Computed values

PBE gives TiCrC2 (R-3m) (remark: doubtful) a mean density of states in a window of roughly ±0.4 eV centred on EF of 0.585 states/eV per atom.
PBE predicts that La2Zn17 (R-3m) (+1.5% uniaxial strain parallel to [1-100]) has a mean density of states in a window of roughly ±0.4 eV centred on EF of 0.278 states/eV per atom, a strain energy Es of 1.234 meV atom⁻¹ and a σ (uniaxial, tension positive) of 1.803 GPa.
BLYP gives CoNi3Si8 (R-3m) a mean density of states in a window of roughly ±0.4 eV centred on EF of 0.228 states/eV per atom.
Experiment gives PtFe (P4/mmm) an ordered moment of 2.8 μB (for Fe, by neutron diffraction, on a bulk sample). revTPSS predicts that L10 PtFe (P4/mmm) (remark: not the ground state) has a mean density of states in a window of roughly ±0.4 eV centred on EF of 0.904 states/eV per atom and a highest spin magnetic moment among all atomic sites of 2.962 μB.
PBE gives HfTiVN3 (P-3m1) (ordering with P-3m1 symmetry, 0% of pairs unlike) a mean density of states in a window of roughly ±0.4 eV centred on EF of 0.534 states/eV per atom.
PBE gives Ru2Rh3CoAl6 (Pmmm) (-3% uniaxial strain parallel to [001]) a mean density of states in a window of roughly ±0.4 eV centred on EF of 0.333 states/eV per atom, a strain energy Es of 11.15 meV atom⁻¹ and a σ (uniaxial, tension positive) of -8.956 GPa.
LAK predicts that Zr4Fe6AlSb (P-3m1) (FM state) has a mean density of states in a window of roughly ±0.4 eV centred on EF of 0.503 states/eV per atom, a spin polarization ratio near the Fermi energy of 8.87 % and a highest spin magnetic moment among all atomic sites of 2.387 μB.
r2SCAN predicts that Fe3CoNi8 (P2/m) (biaxial ε∥ = +1.5%, (010) plane) has a mean density of states in a window of roughly ±0.4 eV centred on EF of 0.533 states/eV per atom, a spin polarization ratio near the Fermi energy of -47.19 % and a highest spin magnetic moment among all atomic sites of 3.100 μB.